Computed values

MACE-MPA-0 (machine-learned potential) predicts that LiMg₆InO₈ (P4/mmm) (+0.75% biaxial strain in the (110) plane) has a volume of 10.2 Å³/atom.
EAM (force field) predicts that Fe2Co3Cu3 (P4mm) (remark: without LO-TO splitting) has a highest zone-center phonon frequency of 294 cm-1.
PBEsol predicts that TaNbO5 (Pm) (+2.4% biaxial strain in the (001) plane) (remark: without LO-TO splitting) has a highest zone-center phonon frequency of 820 cm-1.
PBEsol gives InGa₂P₃ (Imm2) (at 1 GPa) a calculated band gap of 1.29 eV.
SevenNet-l3i5 (machine-learned potential) gives TaMoN₂ (P3̄m1) (remark: without LO-TO splitting) a highest zone-center phonon frequency of 368 cm-1.
r2SCAN predicts that Rb₄Au₇Sn₂ (R3̄m) (-0.75% uniaxial strain along [0001]) has a lattice constant a of 6.878 Å, a lattice constant c of 28.98 Å, a density of 8.217 g/cm³, a mean distance to the nearest neighbour of 2.934 Å, a shortest distance from Rb to its first shell of neighbours of 3.585 Å and a longest distance from Rb to its first shell of neighbours of 4.479 Å. Experimentally, unstrained Rb4Au7Sn2 (R-3m) has a = 6.801, c = 29.09 Å (diffraction).
WC gives NbNO (I4₁md) (+1% uniaxial strain along [110]) a volume of 13.1 Å³/atom. In experiments on unstrained NbNO (P21/c), the volume is 10.65 Å³/atom (diffraction).
HSE06@PBE predicts that a sheet of HfZrSe4 has an ionization energy of 6.03 eV.
PBE gives polar orthorhombic HfO₂ (Pca2₁) (+2.4% uniaxial strain along [100], other dimensions held) a calculated smallest direct gap of 4.708 eV. As measured, unstrained HfO2 (phase not stated) has a smallest direct gap of 5.9 eV.
LDA gives VPt3 (Pm-3m) a net magnetic moment of 0.31 μB/atom. Measurements on it find a saturation moment per atom of 0.0253 μB (Cu3Au type, atomically ordered).
LDA predicts that Al₂NP (R3m) (+3% biaxial strain in the (0001) plane, other dimensions held) (remark: without LO-TO splitting) has a highest zone-center phonon frequency of 632 cm-1.
LDA predicts that HgPb₃STe₃ (Pmm2) (remark: doubtful: the gap is so narrow that the bands may be inverted) has a hole mass (harmonic mean over directions) of 0.073 m_e.
PBEsol predicts that HfZr3Se8 (P-43m) has a formation energy of -1.10 eV/atom.
PBEsol predicts that CrNiSe2 (P-3m1) (-0.8% uniaxial strain along [1-100]) has a volume of 15.5 Å³/atom.
PBE+U gives LiCu₃Mn₂F₁₂ (Cmmm) a largest spin moment on one atom of 4.460 μB.
PBE+D3(BJ) predicts that WMoSe3Te (P3m1) (-4.5% uniaxial strain along [1-100], other dimensions held) has a mean distance to the nearest neighbour of 2.536 Å, a shortest distance from W to its first shell of neighbours of 2.507 Å and a longest distance from W to its first shell of neighbours of 2.711 Å.